Relaxed structures from a DFT study of interstitial Pt in InSe (R3m)

They can include metastable forms and reference structures, such as a clean host or a free molecule. Learned potentials proposed many of the starting structures, and made any amorphous part.

A periodic cell (In24PtSe24, charge +4), relaxed in r2SCAN+rVV10:
49
Lattice="-8.0384 2.3205 -8.4174 -2.0096 -8.1217 -8.4174 -10.048 1.1602 8.4174" pbc="T T T"
In -9.988 -5.817 -14.075
Se -10.039 -3.483 -12.858
Se -6.066 -5.869 -9.816
Se -10.093 -5.8 -9.814
Se -8.092 -2.331 -9.817
Se -12.274 -2.194 -9.601
In -8.064 -4.662 -8.585
In -16.069 -4.684 -8.469
In -12.118 -4.699 -8.507
In -10.001 -1.141 -8.502
In -14.119 -1.069 -7.993
In -8.031 -4.686 -5.797
In -3.944 -4.665 -5.813
In -5.973 -1.141 -5.8
In -12.042 -4.629 -5.683
In -16.045 -4.639 -5.649
In -10.105 -1.144 -5.601
In -12.052 2.279 -5.577
In -14.062 -1.121 -5.235
Se -10.009 -5.777 -4.452
Se -14.03 -5.791 -4.393
Se -7.811 -2.446 -4.357
Se -4.076 -2.403 -4.423
Se -5.981 1.104 -4.423
Se -9.992 1.16 -4.351
Se -5.969 -5.587 -4.347
Se -16.146 -2.373 -4.297
Se -11.972 -2.386 -4.276
Se -14.076 1.293 -4.238
Pt -6.045 -3.518 -2.796
Se -14.093 -1.196 -1.368
Se -16.071 2.355 -1.351
Se -12.02 -4.677 -1.348
Se -6.044 -1.279 -1.283
Se -10.116 -1.145 -1.305
Se -1.999 -1.141 -1.266
Se -12.089 2.269 -1.33
Se -7.876 -4.541 -1.167
In -14.089 -3.538 -0.175
In -16.11 -0.004 -0.166
In -10.088 -3.45 -0.067
In -8.115 0.01 -0.081
In -12.009 -6.955 -0.029
In -12.15 -0.038 -0.028
In -4.005 0.018 -0.035
In -8.011 0.014 2.731
In -10.019 -3.486 2.756
In -12.029 0.015 2.791
Se -10.018 -1.165 3.992

A periodic cell (In24PtSe24, charge +2), relaxed in r2SCAN+rVV10 with forces of up to 0.12 eV/Å left:
49
Lattice="-8.0384 2.3205 -8.4174 -2.0096 -8.1217 -8.4174 -10.048 1.1602 8.4174" pbc="T T T"
In -10.061 -5.814 -14.074
Se -10.036 -3.492 -12.799
Se -10.036 -5.788 -9.732
Se -6.048 -5.838 -9.709
Se -12.06 -2.291 -9.74
Se -8.064 -2.335 -9.723
In -16.08 -4.605 -8.456
In -12.019 -4.593 -8.449
In -8.043 -4.648 -8.436
In -10.071 -1.153 -8.435
In -16.075 -4.62 -5.668
In -12.025 -4.601 -5.651
In -14.084 -1.173 -5.663
In -8.051 -4.662 -5.643
In -4.038 -4.737 -5.599
In -10.076 -1.156 -5.64
In -6.117 -1.12 -5.609
In -12.07 2.258 -5.647
Se -6.051 -5.851 -4.375
Se -14.056 -5.774 -4.403
Se -10.056 -5.814 -4.364
Se -16.083 -2.325 -4.361
Se -12.077 -2.305 -4.351
Se -8.061 -2.343 -4.37
Se -4.021 -2.32 -4.428
Se -14.077 1.127 -4.355
Se -10.042 1.153 -4.359
Se -6.015 1.177 -4.376
Se -12.046 -4.652 -1.316
Se -8.042 -4.632 -1.346
Se -14.056 -1.153 -1.254
Se -10.021 -1.163 -1.299
Se -6.023 -1.177 -1.33
Se -2.011 -1.17 -1.313
Se -16.07 2.343 -1.316
Se -12.04 2.373 -1.296
In -14.069 -3.575 -0.083
In -16.162 0.049 -0.088
In -11.975 0.066 -0.081
In -10.034 -3.491 -0.037
In -6.044 -3.487 -0.041
In -4.028 -0.057 -0.021
In -8.002 0.015 -0.042
Pt -14.083 -1.173 1.362
In -10.037 -3.498 2.748
In -11.976 0.04 2.806
In -8.003 0.003 2.757
Se -10.02 -1.179 4.024
In -10.059 1.148 8.388

A periodic cell (In24PtSe24), relaxed in r2SCAN+rVV10 with forces of up to 0.18 eV/Å left:
49
Lattice="-8.0384 2.3205 -8.4174 -2.0096 -8.1217 -8.4174 -10.048 1.1602 8.4174" pbc="T T T"
In -10.004 -5.78 -14.082
Se -10.015 -3.486 -12.751
Se -6.065 -5.809 -9.761
Se -8.08 -2.349 -9.784
Se -10.067 -5.809 -9.695
Se -12.058 -2.305 -9.733
In -12.088 -4.626 -8.452
In -8.041 -4.635 -8.453
In -4.021 -4.806 -8.443
In -16.077 -4.659 -8.442
In -10.04 -1.178 -8.437
In -6.188 -1.097 -8.442
In -4.026 -4.809 -5.66
In -16.068 -4.662 -5.654
In -12.072 -4.624 -5.66
In -8.029 -4.628 -5.668
In -14.062 -1.157 -5.674
In -6.161 -1.101 -5.66
In -10.038 -1.178 -5.643
Se -4.001 -2.325 -4.478
Se -10.049 -5.807 -4.42
Se -16.072 -2.322 -4.406
Se -12.067 -2.311 -4.369
Se -14.057 1.147 -4.374
Se -10.02 1.17 -4.412
Se -14.059 -5.769 -4.335
Se -6.067 -5.803 -4.333
Se -8.054 -2.348 -4.325
Se -6.012 1.172 -4.345
Se -12.029 -4.647 -1.351
Se -16.055 2.332 -1.353
Se -12.069 2.348 -1.35
Se -8.057 -4.646 -1.277
Se -10.041 -1.18 -1.348
Se -6.017 -1.166 -1.318
Se -2.008 -1.162 -1.271
Se -14.073 -1.161 -1.191
In -12.02 -6.957 -0.044
In -10.071 -3.47 -0.02
In -6.032 -3.481 -0.039
In -8.044 -0.03 -0.042
In -4.028 0.012 -0.02
In -11.937 0.081 -0.019
Pt -14.085 -1.178 1.374
In -10.059 -3.467 2.765
In -8.031 -0.025 2.752
In -4.021 0.014 2.772
In -11.921 0.075 2.76
Se -10.012 -1.175 4.082

A periodic cell (In24PtSe24, charge +1, atomic moments summing to 0.7 μB), relaxed in r2SCAN+rVV10 with forces of up to 0.11 eV/Å left:
49
Lattice="-8.0384 2.3205 -8.4174 -2.0096 -8.1217 -8.4174 -10.048 1.1602 8.4174" pbc="T T T"
In -10.044 -5.805 -14.076
Se -10.028 -3.491 -12.782
Se -10.046 -5.798 -9.718
Se -6.054 -5.824 -9.726
Se -12.057 -2.3 -9.733
Se -8.068 -2.341 -9.748
In -4.02 -4.753 -8.471
In -16.081 -4.623 -8.454
In -6.137 -1.108 -8.475
In -12.044 -4.61 -8.448
In -8.041 -4.639 -8.438
In -10.054 -1.164 -8.435
In -8.044 -4.65 -5.65
In -16.075 -4.636 -5.666
In -12.046 -4.616 -5.655
In -14.076 -1.169 -5.667
In -4.029 -4.756 -5.632
In -10.056 -1.165 -5.642
In -6.133 -1.116 -5.638
Se -14.061 -5.774 -4.376
Se -10.054 -5.811 -4.381
Se -6.052 -5.829 -4.36
Se -16.079 -2.324 -4.377
Se -12.07 -2.31 -4.362
Se -8.057 -2.345 -4.351
Se -4.015 -2.321 -4.436
Se -14.068 1.135 -4.365
Se -10.037 1.157 -4.376
Se -6.014 1.173 -4.367
Se -12.04 -4.649 -1.329
Se -8.045 -4.635 -1.323
Se -14.065 -1.155 -1.25
Se -10.028 -1.171 -1.32
Se -6.023 -1.171 -1.32
Se -2.01 -1.169 -1.299
Se -16.068 2.339 -1.329
Se -12.052 2.361 -1.315
In -11.963 0.066 -0.053
In -10.048 -3.484 -0.032
In -6.037 -3.487 -0.038
In -8.022 -0.001 -0.038
In -4.026 -0.029 -0.021
Pt -14.076 -1.168 1.362
In -10.046 -3.486 2.755
In -8.018 -0.008 2.758
In -4.027 -0.03 2.769
In -11.959 0.051 2.781
Se -10.019 -1.177 4.049
In -10.044 1.157 8.384

A periodic cell (In24PtSe24, charge +3, atomic moments summing to 0.8 μB), relaxed in r2SCAN+rVV10:
49
Lattice="-8.0384 2.3205 -8.4174 -2.0096 -8.1217 -8.4174 -10.048 1.1602 8.4174" pbc="T T T"
In -10.003 -5.818 -14.078
Se -10.057 -3.478 -12.858
Se -6.043 -5.869 -9.83
Se -10.089 -5.8 -9.798
Se -8.082 -2.318 -9.815
Se -12.23 -2.202 -9.585
In -8.036 -4.663 -8.599
In -16.049 -4.656 -8.474
In -12.094 -4.681 -8.481
In -9.998 -1.156 -8.477
In -14.092 -1.071 -8.002
In -8.024 -4.712 -5.82
In -3.989 -4.71 -5.819
In -6.004 -1.115 -5.843
In -16.053 -4.626 -5.658
In -12.051 -4.635 -5.668
In -10.069 -1.18 -5.587
In -12.063 2.284 -5.59
In -14.067 -1.126 -5.249
Se -10.007 -5.776 -4.451
Se -14.049 -5.797 -4.375
Se -5.996 -5.678 -4.368
Se -7.85 -2.439 -4.441
Se -4.176 -2.443 -4.418
Se -10.001 1.143 -4.371
Se -5.989 1.104 -4.428
Se -16.148 -2.371 -4.28
Se -11.978 -2.388 -4.276
Se -14.081 1.277 -4.226
Pt -6.034 -3.465 -2.817
Se -11.999 -4.662 -1.354
Se -14.079 -1.184 -1.387
Se -16.056 2.393 -1.371
Se -10.116 -1.122 -1.27
Se -12.065 2.267 -1.308
Se -7.852 -4.509 -1.219
Se -6.039 -1.274 -1.238
Se -1.991 -1.153 -1.248
In -14.078 -3.528 -0.181
In -16.093 0.028 -0.199
In -10.062 -3.444 -0.061
In -8.092 0.023 -0.055
In -12.005 -6.941 -0.028
In -12.168 -0.036 -0.002
In -4 0.025 -0.011
In -10.021 -3.503 2.752
In -12.063 0.004 2.831
In -8.016 0.004 2.756
Se -10.037 -1.177 4.004

A periodic cell (In24PtSe24, charge -1, atomic moments summing to 0.6 μB), relaxed in r2SCAN+rVV10:
49
Lattice="-8.0384 2.3205 -8.4174 -2.0096 -8.1217 -8.4174 -10.048 1.1602 8.4174" pbc="T T T"
In -10.038 -5.814 -14.057
Se -10.027 -3.518 -12.773
Se -6.059 -5.881 -9.916
Se -8.118 -2.272 -9.9
Se -10.051 -5.804 -9.743
Se -12.068 -2.32 -9.678
In -7.966 -4.584 -8.548
In -16.088 -4.657 -8.415
In -12.039 -4.657 -8.447
In -10.011 -1.18 -8.449
Pt -6.01 -3.489 -7.068
In -12.029 -4.655 -5.671
In -14.064 -1.156 -5.654
In -9.996 -1.184 -5.66
In -16.078 -4.657 -5.633
In -7.977 -4.597 -5.583
In -4.04 -4.595 -5.591
In -6.037 -1.239 -5.582
Se -14.036 -5.802 -4.4
Se -10.048 -5.807 -4.367
Se -16.067 -2.317 -4.387
Se -12.042 -2.328 -4.421
Se -10.062 1.149 -4.413
Se -14.053 1.178 -4.424
Se -6.023 1.163 -4.363
Se -6.009 -5.855 -4.247
Se -8.099 -2.292 -4.219
Se -3.958 -2.287 -4.22
Se -13.986 -1.113 -1.498
Se -12.061 -4.658 -1.291
Se -8.065 -4.654 -1.267
Se -10.062 -1.159 -1.26
Se -6.03 -1.172 -1.275
Se -2.005 -1.155 -1.256
Se -16.079 2.32 -1.279
Se -12.063 2.315 -1.262
In -14.16 -3.433 -0.159
In -16.077 -0.11 -0.143
In -10.08 -3.485 -0.003
In -6.051 -3.489 -0.012
In -12.111 -0.026 -0.017
In -8.039 0.02 -0.036
In -4.024 0.053 -0.045
In -18.08 3.479 0.002
In -8.029 0.029 2.738
In -4.007 0.063 2.747
In -10.068 -3.491 2.779
In -12.102 -0.023 2.773
Se -10.032 -1.144 3.999

A periodic cell (In24PtSe24, charge +2), relaxed in r2SCAN+rVV10 with forces of up to 0.23 eV/Å left:
49
Lattice="-8.0384 2.3205 -8.4174 -2.0096 -8.1217 -8.4174 -10.048 1.1602 8.4174" pbc="T T T"
In -10.069 -5.801 -14.022
Se -10.029 -3.493 -12.742
Se -10.01 -5.781 -9.673
Se -6.011 -5.799 -9.712
Se -8.017 -2.294 -9.688
Se -12.031 -2.249 -9.674
In -16.152 -4.563 -8.474
In -11.947 -4.544 -8.466
In -2.024 -8.089 -8.396
In -4.02 -4.667 -8.405
In -7.982 -4.611 -8.418
In -9.998 -1.082 -8.423
Pt -14.03 -5.656 -7.009
In -4.022 -4.709 -5.613
In -16.172 -4.592 -5.574
In -7.992 -4.637 -5.624
In -18.08 -1.178 -5.606
In -6.028 -1.186 -5.612
In -14.057 -1.145 -5.623
In -10.005 -1.112 -5.625
In -11.945 -4.594 -5.535
Se -14.064 -5.834 -4.417
Se -12.028 -2.289 -4.358
Se -9.999 -5.819 -4.343
Se -6.028 -5.835 -4.323
Se -4.028 -2.374 -4.341
Se -16.046 -2.316 -4.326
Se -8.037 -2.325 -4.337
Se -6.041 1.136 -4.339
Se -14.058 1.154 -4.325
Se -10.057 1.175 -4.315
Se -12.043 -4.624 -1.266
Se -8.022 -4.592 -1.274
Se -14.066 -1.174 -1.259
Se -10.031 -1.148 -1.264
Se -6.027 -1.13 -1.292
Se -1.999 -1.102 -1.297
Se -16.09 2.325 -1.256
Se -12.037 2.33 -1.207
In -10.048 -3.464 0.022
In -6.021 -3.428 0.007
In -12.053 -0.073 -0.016
In -16.063 0.004 0.014
In -8.021 0.014 0.009
In -4.02 0.015 -0.007
In -12.058 -0.127 2.841
In -8.019 -0.018 2.793
In -4.024 -0.013 2.786
Se -10.019 -1.176 4.084

A periodic cell (In24PtSe24), relaxed in r2SCAN+rVV10:
49
Lattice="-8.0384 2.3205 -8.4174 -2.0096 -8.1217 -8.4174 -10.048 1.1602 8.4174" pbc="T T T"
In -10.046 -5.835 -14.105
Se -10.059 -3.513 -12.835
Se -8.056 -2.342 -10.151
Se -10.079 -5.85 -9.741
Se -6.027 -5.843 -9.732
Se -12.101 -2.359 -9.725
In -8.054 -4.602 -8.645
In -10.01 -1.22 -8.644
In -16.058 -4.702 -8.419
In -12.063 -4.673 -8.433
Pt -8.037 -2.337 -7.284
In -12.052 -4.676 -5.653
In -4.035 -4.661 -5.684
In -14.049 -1.18 -5.673
In -16.069 -4.718 -5.647
In -8.046 -4.366 -5.5
In -9.801 -1.322 -5.511
In -6.297 -1.332 -5.476
Se -10.006 -5.811 -4.423
Se -6.057 -5.797 -4.432
Se -16.065 -2.362 -4.426
Se -12.02 -2.336 -4.443
Se -4.065 -2.343 -4.421
Se -14.079 1.122 -4.371
Se -10.035 1.107 -4.435
Se -6.044 1.101 -4.414
Se -14.052 -5.82 -4.344
Se -8.065 -2.346 -3.72
Se -12.072 -4.653 -1.335
Se -8.05 -4.705 -1.255
Se -14.046 -1.174 -1.315
Se -10.094 -1.163 -1.263
Se -5.999 -1.168 -1.295
Se -2.028 -1.156 -1.299
Se -16.068 2.335 -1.337
Se -12.05 2.31 -1.328
In -16.139 -0.033 -0.224
In -14.075 -3.495 -0.042
In -10.075 -3.51 -0.041
In -6.051 -3.488 -0.029
In -12.082 0.024 -0.004
In -8.037 -0.041 -0.036
In -4.031 -0.017 0.014
In -10.054 -3.508 2.738
In -8.018 -0.014 2.741
In -12.106 0.009 2.765
In -4.04 -0.027 2.782
Se -10.057 -1.165 3.981
In -10.045 1.151 8.371

A periodic cell (In24PtSe24, charge -1, atomic moments summing to 0.7 μB), relaxed in r2SCAN+rVV10:
49
Lattice="-8.0384 2.3205 -8.4174 -2.0096 -8.1217 -8.4174 -10.048 1.1602 8.4174" pbc="T T T"
In -10.355 -5.927 -13.785
Se -10.104 -3.458 -12.787
Se -10.041 -5.75 -9.657
Se -6.111 -5.753 -9.705
Se -12.128 -2.281 -9.731
Se -8.115 -2.296 -9.713
In -10.117 -0.846 -8.728
In -12.083 -4.582 -8.453
In -4.073 -4.632 -8.477
In -6.124 -1.097 -8.468
In -16.203 -4.569 -8.431
In -8.072 -4.578 -8.373
Pt -10.108 1.216 -7.072
In -4.064 -4.666 -5.703
In -16.178 -4.556 -5.666
In -12.065 -4.568 -5.684
In -6.142 -1.113 -5.695
In -8.082 -4.61 -5.606
In -18.119 -1.213 -5.647
In -14.085 -1.132 -5.637
In -10.108 -0.827 -5.398
In -11.84 2.21 -5.346
Se -14.116 -5.71 -4.477
Se -4.131 -2.325 -4.473
Se -10.103 -5.78 -4.372
Se -6.055 -5.775 -4.365
Se -12.078 -2.289 -4.363
Se -8.108 -2.279 -4.379
Se -14.099 1.175 -4.364
Se -6.073 1.183 -4.384
Se -16.096 -2.28 -4.335
Se -10.088 1.174 -3.553
Se -2.101 -1.117 -2.093
Se -12.111 -4.591 -1.353
Se -8.083 -4.593 -1.311
Se -14.134 -1.116 -1.285
Se -6.099 -1.134 -1.292
Se -16.156 2.372 -1.324
Se -10.113 -1.176 -1.192
Se -12.152 2.375 -1.202
In -3.874 -0.088 -0.281
In -0.322 -0.073 -0.338
In -10.108 -3.53 0.004
In -6.075 -3.444 -0.008
In -12.138 0.021 0.015
In -8.078 0.034 -0.007
In -12.123 0.025 2.789
In -8.032 0.029 2.76
Se -10.059 -1.168 3.957

A periodic cell (In24PtSe24), relaxed in r2SCAN+rVV10 with forces of up to 0.17 eV/Å left:
49
Lattice="-8.0384 2.3205 -8.4174 -2.0096 -8.1217 -8.4174 -10.048 1.1602 8.4174" pbc="T T T"
In -10.303 -5.882 -13.861
Se -10.102 -3.46 -12.808
Se -10.072 -5.762 -9.702
Se -6.102 -5.759 -9.691
Se -12.127 -2.301 -9.707
Se -8.105 -2.303 -9.698
In -10.116 -0.978 -8.63
In -4.071 -4.606 -8.457
In -6.094 -1.122 -8.45
In -16.166 -4.563 -8.425
In -12.099 -4.62 -8.442
In -8.105 -4.608 -8.391
Pt -10.088 1.207 -7.12
In -16.158 -4.564 -5.656
In -12.077 -4.599 -5.668
In -4.065 -4.622 -5.682
In -6.097 -1.122 -5.677
In -8.109 -4.61 -5.622
In -14.109 -1.139 -5.642
In -10.104 -0.883 -5.455
In -11.909 2.248 -5.468
Se -6.067 -5.778 -4.402
Se -14.122 -5.741 -4.435
Se -12.078 -2.284 -4.389
Se -8.102 -2.267 -4.397
Se -4.091 -2.301 -4.41
Se -14.094 1.195 -4.409
Se -6.091 1.194 -4.403
Se -10.106 -5.778 -4.349
Se -16.106 -2.282 -4.329
Se -10.112 1.199 -3.743
Se -2.098 -1.136 -1.841
Se -12.106 -4.588 -1.321
Se -8.084 -4.595 -1.321
Se -14.131 -1.122 -1.313
Se -6.105 -1.136 -1.272
Se -16.131 2.361 -1.297
Se -10.111 -1.168 -1.234
Se -12.148 2.371 -1.245
In -0.203 -0.027 -0.253
In -3.957 -0.042 -0.214
In -10.088 -3.499 0.003
In -6.089 -3.458 -0.005
In -12.136 0.025 -0.018
In -8.105 0.044 -0.011
In -10.075 -3.498 2.774
In -12.119 0.029 2.758
In -8.068 0.047 2.76
Se -10.081 -1.146 3.994

A periodic cell (In64PtSe64, charge +2), relaxed in r2SCAN+rVV10:
129
Lattice="-16.0767 0 0 -8.0384 -13.9229 0 -8.0384 -4.641 16.8348" pbc="T T T"
In -12.054 -6.962 2.749
In -24.117 -13.922 2.765
In -20.097 -13.919 2.763
In -16.073 -13.921 2.765
In -12.059 -13.922 2.77
In -22.104 -10.443 2.763
In -18.086 -10.441 2.763
In -14.063 -10.443 2.765
In -10.05 -10.442 2.765
In -20.093 -6.956 2.765
In -16.074 -6.956 2.763
In -8.04 -6.956 2.764
In -18.087 -3.478 2.769
In -14.069 -3.483 2.763
In -10.045 -3.484 2.764
In -6.028 -3.477 2.77
Se -20.095 -11.601 4.036
Se -16.073 -11.598 4.034
Se -12.057 -11.601 4.038
Se -8.04 -11.599 4.034
Se -18.081 -8.119 4.032
Se -14.059 -8.116 4.036
Se -10.053 -8.117 4.039
Se -6.031 -8.119 4.029
Se -16.076 -4.64 4.037
Se -12.057 -4.649 4.036
Se -8.038 -4.641 4.038
Se -4.02 -4.639 4.036
Se -14.066 -1.165 4.032
Se -10.048 -1.164 4.029
Se -6.03 -1.159 4.037
Se -2.01 -1.159 4.035
Se -24.113 -13.917 7.098
Se -20.099 -13.911 7.11
Se -16.084 -13.916 7.1
Se -12.062 -13.923 7.111
Se -14.092 -10.458 7.13
Se -10.028 -10.458 7.131
Se -22.102 -10.441 7.111
Se -18.094 -10.442 7.114
Se -20.099 -6.965 7.098
Se -16.107 -6.968 7.131
Se -8.013 -6.967 7.131
Se -18.095 -3.476 7.11
Se -6.028 -3.475 7.112
Se -14.075 -3.447 7.128
Se -10.044 -3.45 7.129
Se -12.058 -6.957 7.155
In -12.059 -9.38 8.336
In -14.156 -5.745 8.333
In -9.963 -5.747 8.339
In -24.152 -16.215 8.391
In -20.097 -16.209 8.395
In -16.046 -16.213 8.393
In -26.122 -12.802 8.393
In -22.111 -12.759 8.39
In -18.087 -12.761 8.39
In -14.076 -12.8 8.395
In -24.091 -9.292 8.398
In -20.099 -9.275 8.39
In -16.104 -9.293 8.399
In -22.067 -5.781 8.393
In -18.13 -5.782 8.392
In -4.021 -2.316 8.392
Pt -12.068 -6.967 9.783
In -28.136 -16.238 11.185
In -24.151 -16.213 11.177
In -20.097 -16.21 11.172
In -16.046 -16.214 11.18
In -26.119 -12.802 11.179
In -22.108 -12.761 11.179
In -18.087 -12.762 11.179
In -14.077 -12.802 11.181
In -12.06 -9.38 11.235
In -24.09 -9.293 11.175
In -20.1 -9.276 11.179
In -16.107 -9.293 11.176
In -22.067 -5.783 11.18
In -18.13 -5.782 11.179
In -14.156 -5.748 11.23
In -9.965 -5.75 11.229
Se -14.092 -10.458 12.442
Se -10.027 -10.458 12.44
Se -16.106 -6.967 12.44
Se -12.06 -6.958 12.414
Se -8.014 -6.967 12.441
Se -10.046 -3.451 12.44
Se -14.075 -3.45 12.438
Se -24.109 -13.917 12.473
Se -20.097 -13.914 12.459
Se -16.087 -13.917 12.474
Se -12.059 -13.921 12.464
Se -22.101 -10.444 12.46
Se -18.097 -10.444 12.458
Se -20.098 -6.967 12.476
Se -18.091 -3.476 12.462
Se -6.028 -3.476 12.463
Se -28.135 -16.244 15.537
Se -24.113 -16.244 15.54
Se -20.097 -16.245 15.539
Se -16.081 -16.246 15.54
Se -26.125 -12.76 15.541
Se -22.107 -12.763 15.541
Se -18.085 -12.765 15.538
Se -14.067 -12.76 15.544
Se -24.117 -9.281 15.539
Se -20.097 -9.282 15.538
Se -16.077 -9.281 15.539
Se -12.059 -9.27 15.541
Se -22.109 -5.804 15.54
Se -18.085 -5.803 15.543
Se -14.06 -5.806 15.539
Se -10.059 -5.806 15.541
In -26.127 -15.085 16.809
In -22.107 -15.083 16.81
In -18.086 -15.083 16.809
In -14.066 -15.087 16.809
In -24.115 -11.603 16.809
In -20.094 -11.603 16.798
In -16.079 -11.603 16.808
In -12.056 -11.601 16.809
In -22.104 -8.122 16.809
In -18.089 -8.123 16.809
In -14.073 -8.122 16.816
In -10.044 -8.123 16.816
In -20.098 -4.639 16.809
In -16.077 -4.639 16.808
In -12.06 -4.636 16.816
In -8.039 -4.641 16.809

A periodic cell (In64PtSe64), relaxed in r2SCAN+rVV10:
129
Lattice="-16.0767 0 0 -8.0384 -13.9229 0 -8.0384 -4.641 16.8348" pbc="T T T"
In -20.124 -13.911 0.012
In -12.029 -13.912 0.007
In -8.036 -7 0.016
In -18.085 -10.454 2.749
In -14.061 -10.456 2.747
In -16.075 -6.961 2.735
In -18.094 -3.472 2.746
In -14.055 -3.47 2.747
In -24.112 -13.926 2.769
In -20.105 -13.915 2.792
In -16.073 -13.919 2.773
In -12.042 -13.917 2.788
In -22.099 -10.44 2.77
In -10.048 -10.44 2.769
In -20.104 -6.958 2.752
In -12.04 -6.957 2.751
In -8.034 -6.977 2.796
In -10.049 -3.483 2.777
In -6.022 -3.484 2.773
Se -16.073 -11.594 4.035
Se -12.057 -11.594 4.048
Se -8.036 -11.604 4.035
Se -18.087 -8.126 4.002
Se -14.059 -8.127 3.998
Se -16.074 -4.634 3.997
Se -12.064 -4.645 4.038
Se -8.035 -4.644 4.043
Se -4.008 -4.646 4.037
Se -10.046 -1.16 4.042
Se -6.025 -1.161 4.038
Se -1.998 -1.17 4.049
Se -20.089 -11.591 4.05
Se -10.056 -8.127 4.053
Se -6.013 -8.127 4.054
Se -14.073 -1.168 4.051
Se -16.077 -6.96 6.701
Se -24.117 -13.923 7.107
Se -20.097 -13.924 7.115
Se -16.074 -13.933 7.103
Se -12.056 -13.924 7.114
Se -18.102 -10.465 7.111
Se -14.048 -10.469 7.114
Se -22.107 -10.442 7.105
Se -10.047 -10.442 7.114
Se -20.129 -6.962 7.114
Se -12.027 -6.966 7.112
Se -8.041 -6.958 7.121
Se -18.103 -3.451 7.115
Se -10.043 -3.477 7.105
Se -6.035 -3.476 7.109
Se -14.058 -3.447 7.112
In -16.074 -9.223 8.208
In -18.038 -5.829 8.21
In -14.112 -5.822 8.208
In -24.118 -16.235 8.397
In -12.081 -16.234 8.4
In -22.109 -12.758 8.38
In -18.078 -12.782 8.386
In -14.07 -12.787 8.395
In -10.045 -12.762 8.385
In -20.1 -9.285 8.39
In -12.054 -9.282 8.398
In -8.034 -9.283 8.385
In -10.035 -5.782 8.398
In -6.046 -5.782 8.398
In -12.035 -2.314 8.394
In -8.04 -2.319 8.389
Pt -16.069 -6.956 9.561
In -28.134 -16.254 11.181
In -20.088 -16.259 11.175
In -24.114 -16.247 11.173
In -16.075 -16.24 11.18
In -26.12 -12.763 11.174
In -22.102 -12.761 11.169
In -18.065 -12.758 11.166
In -14.075 -12.757 11.177
In -24.108 -9.282 11.173
In -20.088 -9.278 11.165
In -12.061 -9.277 11.174
In -22.091 -5.79 11.178
In -10.06 -5.791 11.18
In -16.074 -8.989 11.345
In -17.834 -5.945 11.343
In -14.318 -5.945 11.353
Se -24.11 -13.925 12.444
Se -20.087 -13.923 12.431
Se -12.056 -13.923 12.444
Se -22.096 -10.442 12.442
Se -18.058 -10.422 12.397
Se -14.092 -10.422 12.405
Se -10.046 -10.44 12.441
Se -20.061 -6.951 12.404
Se -8.036 -6.958 12.438
Se -12.089 -6.949 12.41
Se -18.079 -3.515 12.407
Se -14.069 -3.512 12.406
Se -16.073 -13.924 12.454
Se -10.041 -3.479 12.457
Se -6.031 -3.477 12.456
Se -16.079 -6.962 13.114
Se -28.14 -16.251 15.541
Se -24.115 -16.256 15.526
Se -20.089 -16.252 15.537
Se -26.129 -12.768 15.533
Se -22.099 -12.768 15.532
Se -18.078 -12.769 15.541
Se -14.072 -12.768 15.54
Se -24.114 -9.28 15.53
Se -20.089 -9.282 15.527
Se -12.064 -9.283 15.524
Se -22.106 -5.796 15.538
Se -10.047 -5.798 15.536
Se -16.076 -16.245 15.552
Se -16.078 -9.325 15.599
Se -18.116 -5.789 15.596
Se -14.038 -5.79 15.593
In -26.122 -15.092 16.797
In -22.104 -15.093 16.795
In -18.09 -15.084 16.815
In -14.062 -15.083 16.816
In -24.113 -11.604 16.788
In -20.088 -11.601 16.799
In -12.061 -11.6 16.8
In -22.099 -8.12 16.795
In -18.093 -8.13 16.827
In -14.059 -8.131 16.824
In -10.054 -8.123 16.794
In -16.075 -4.637 16.824
In -8.038 -4.647 16.815
